Calculated properties

r²SCAN run on Zr₅Sb₄ in P6₃/mcm, #193 finished: cell volume per atom = 22.2 Å3/atom
HSE06 run on Mg2Ge2AsP3 in C2 finished: cell volume per atom = 22.6 Å3/atom
HSE06 run on NiAl₂O₄ in Imma, #74 finished: cell volume per atom = 9.2 Å3/atom
HSE06+D3 run on CsPrHgSe₃ in Cmcm, #63 finished: cell volume per atom = 31.2 Å3/atom [experiment: volume 31.99 Å³/atom (153 K, diffraction)]
r2SCAN+U run on FeTiSbO₆ in P4₂nm, #102 finished: cell volume per atom = 10.9 Å3/atom
optB86b-vdW run on rhombohedral GeTe finished: cell volume per atom = 27.4 Å3/atom [experiment: GeTe (Fm-3m): volume 27.27 Å³/atom (diffraction)]
r²SCAN run on Ca₃Pd₆Bi₅ in Immm, #71 finished: cell volume per atom = 22.8 Å3/atom
r²SCAN run on Ni3P-type Ta₃Ge finished: cell volume per atom = 17.3 Å3/atom
r²SCAN run on Mg17Zn9MoO27 in R3m finished: cell volume per atom = 9.6 Å3/atom
HSE06 run on NaBi₅O₈ in P-1, #2 finished: cell volume per atom = 18.9 Å3/atom
r2SCAN+U run on CaLaMnSbO6 in Pc finished: cell volume per atom = 12.9 Å3/atom
r2SCAN+rVV10 run on half-Heusler LiMgP finished: cell volume per atom = 17.8 Å3/atom
r²SCAN run on ZrCu5Al7 in Imm2 finished: cell volume per atom = 14.1 Å3/atom
PBEsol run on AgZn₁₅Sn₁₆Sb₃₂ in P-4, #81 finished: cell volume per atom = 31.1 Å3/atom
r²SCAN run on Hf₅N₄ in C2/m, #12 finished: cell volume per atom = 12.8 Å3/atom
r2SCAN+rVV10 run on Pt₃Sn₂OsTe₆ in P-3m1, #164 finished: cell volume per atom = 24.7 Å3/atom
r2SCAN+rVV10 run on In₇Sb₂₄AsS₄₈ in Cm, #8 finished: cell volume per atom = 26.2 Å3/atom
r2SCAN+rVV10 run on CoCd₁₂As₂₃ in P1, #1 finished: cell volume per atom = 24.7 Å3/atom
r²SCAN run on MgPt₆Al₈ in R-3, #148 finished: cell volume per atom = 16.2 Å3/atom
r²SCAN run on BaOsGa3 in Pm-3m finished: cell volume per atom = 22.8 Å3/atom
r²SCAN run on Ti₅Pd in Cmmm, #65 finished: cell volume per atom = 16.6 Å3/atom
r2SCAN+rVV10 run on Ag₂GeS₃ in Cmc2₁, #36 finished: cell volume per atom = 22.0 Å3/atom [experiment: volume 22.06 Å³/atom (diffraction)]
r2SCAN+rVV10 run on In5Bi2Te in Cm finished: cell volume per atom = 29.0 Å3/atom
r²SCAN run on Ta₄Nb₂Fe₇ in R-3m, #166 finished: cell volume per atom = 14.4 Å3/atom